Computed values

At the MACE-MPA-0 (machine-learned potential) level, orthorhombic In3Ga2As4Sb (Imm2, #44) shows an enthalpy of formation of -0.23 eV atom⁻¹. According to PBEsol, a (110)-oriented surface of α-CuInSe2 (d_slab = 6.1 Å) has an IP of 5.16 eV. When CuInSe2 (I-42d) is measured, the ionisation energy is 5.65 eV (single crystal, (011) face, photoelectron spectroscopy). At the PBEsol level, monoclinic Zr4CN3 (C2/m, #12) shows a lattice parameter along the a axis of 10.74 Å, a b-axis length of 3.241 Å, a c-axis length of 5.612 Å, a theoretical density of 7.230 g/cm3, a ⟨d_NN⟩ of 2.282 Å and a ∠(a, c) of the conventional cell of 99.97 deg. At the HSE06@PBE level, the (11-20) surface of Cs4CdAsP (R3m) (6.2 Å film) shows an IP of 2.03 eV. According to PBEsol, trigonal Cu2InAlO4 (P-3m1, #164) has a calculated E_g^dir of 1.292 eV. At the SevenNet-0 (machine-learned potential) level, tetragonal YScInN3 (I4mm, #107) (remark: without LO-TO splitting) shows a highest optical phonon frequency at Γ of 522 1/cm. According to rSCAN, the (111) surface of PbF2 (Fm-3m) (10.4 Å film) has an IP of 7.06 eV. According to r2SCAN, mercury-site cadmium in cubic CaHgBi (F-43m, #216) (1 in every 8 substituted) has an electronic DOS in a window of about ±0.4 eV centered on the Fermi energy of 0.511 states/eV per atom. According to PBEsol, rhombohedral Na3LiNb4O12 (R3, #146) has an enthalpy of formation of -2.61 eV atom⁻¹. At the LDA (VWN) level, a two-dimensional crystal of hexagonal BN (P-6m2, #187) (N = 5 layers) shows a calculated E_g^dir of 4.301 eV. Experimentally, BN (hexagonal (h-BN), P63/mmc) has a smallest direct gap of 6.45 eV (film, doped, 300 K, photocurrent excitation spectroscopy). At the PBE+D3(BJ) level, a two-dimensional crystal of P-AuBr (N = 3 layers) shows a cleavage energy E_cl of 0.31 J m⁻². According to MACE-MPA-0 (machine-learned potential), alumotantite (AlTaO4) has a mean atomic volume of 10.3 Å³ per atom. Measurements on it find a volume of 10.06 Å³/atom (diffraction). According to PBEsol, chlorine-site iodine in a sheet of ZrNCl (1 in every 8 substituted) has a substitution energy E_sub of 0.95 eV. At the PET-OMat-S (machine-learned potential) level, tetragonal TaTiRu2 (P4/mmm, #123) shows a mean atomic volume of 15.3 Å³ per atom. According to PBE, BaCaZr2O6 (Fm-3m) has a theoretical density of 5.164 g/cm3, a ⟨d_NN⟩ of 2.266 Å, a lattice parameter along the a axis of 8.370 Å, a mean Ba–neighbor distance (12 nearest neighbors) of 2.959 Å and a mean Ca–neighbor distance (12 nearest neighbors) of 2.959 Å. At the LDA level, a neutral vacant aluminum site in monoclinic In5Al2N7 (C2, #5) (vs. pure elements, 28 atoms/cell) (remark: doubtful: it includes the strain energy of another functional's geometry) shows a formation energy of 9.79 eV. According to r2SCAN, Ge substituting for P in TlInP2S7 (C2) (1 in 6) (remark: doubtful: the moment doesn't fit the electron count, so bands are partly filled on this k-mesh) has a calculated maximum bandgap in the neighbourhood of the Fermi energy of 2.014 eV and a calculated E_gap (HOMO-LUMO) of 0.000 eV. According to HSE06, a two-dimensional crystal of orthorhombic CrSBr (Pmmn, #59) (N = 2 layers) has an IP of 6.93 eV. At the PBEsol level, a (110)-oriented surface of tetragonal RuNiAl2 (P4/mmm, #123) (d_slab = 6.3 Å) shows a ⟨d_NN⟩ of 2.494 Å, a slab thickness between the outermost nuclei of 4.247 Å and a shortest interatomic distance d_min of 2.419 Å. According to PBEsol, a (0001) thin film of Ag (roughly 12 Å in thickness, outermost Ag sites occupied by Al) has a work function φ of 4.25 eV. At the PBEsol level, a neutral vacant sodium site (site 1 of 2) in beta-NaS ((0001) biaxial strain ε = +1%, 32-atom cell, Na-rich limit) shows a formation energy of 2.50 eV. At the PBE+U+D3 level, a neutral Al vacancy in Cu2GaAlO4 (P-3m1) (32-atom cell) shows a calculated maximum bandgap in the neighbourhood of the Fermi energy of 0.752 eV and a calculated E_gap (HOMO-LUMO) of 0.000 eV. Measurements on undoped CuAl0.5Ga0.5O2 (alloy, R-3m) find a band gap of 2.84 eV (optical absorption). According to rSCAN, a (110)-oriented surface of cubic Al (Fm-3m, #225) (d_slab = 17.0 Å) (remark: doubtful: it includes the strain energy of another functional's geometry) has a surface energy γ of 1.10 J m⁻². Experiment gives Al (fcc, Fm-3m) a mean surface energy of 1.14 J/m². According to LDA, a neutral vacant arsenic site in cubic In4Sb3As (P-43m, #215) (vs. pure elements, 32 atoms/cell) (remark: doubtful: it includes the strain energy of another functional's geometry) has a formation energy of 2.69 eV.